Calculations on ScAlN2 in P-4m2 (under biaxial strain of +1% in the (110) plane) with PET-MAD-S 1.6+D3(BJ) (machine-learned potential) yield a volume of 12.3 Å³ per atom.
With hybrid DFT (HSE06), we obtain for SrGaN in P4/nmm (uniaxial [100] strain of -3%) a volume of 18.4 Å³ per atom.
Calculations on gallium niobate in F-43m with DFT (PBEsol) yield a volume of 25.0 Å³ per atom. When GaNbO4 (C2) is measured, the volume is 12.59 Å³/atom (diffraction).
Calculations on NiAs-type titanium monosulfide with vdW-DF3-opt1 yield a volume of 14.5 Å³ per atom. As measured, it has a volume of 15.18 Å³/atom (diffraction).
Calculations on LaZrCo2 in P4/mmm with DFT (LDA) yield a volume of 17.0 Å³ per atom.
Calculations on CV2 in P-3m1 with optB86b-vdW yield a volume of 10.7 Å³ per atom. In experiments on CV2 (Pbcn), the volume is 10.99 Å³/atom (diffraction).
With hybrid DFT (HSE06), we obtain for Cu2SiS3 in Imm2 a volume of 17.8 Å³ per atom.
With r²SCAN+D3(BJ), we obtain for ZrSe2I2 in C2/m (under biaxial strain of +2% in the (001) plane) a volume of 33.7 Å³ per atom.
Calculations on Nb6C2ON3 in Cm with DFT (PBEsol) yield a volume of 11.5 Å³ per atom.
With DFT (r2SCAN), we obtain for AgVGe in P4/nmm a volume of 16.4 Å³ per atom.
Calculations on BaTeBr in Immm with DFT (r2SCAN) yield a volume of 40.1 Å³ per atom.
Calculations on MoVW2 in F-43m with DFT (PBEsol) yield a volume of 14.9 Å³ per atom.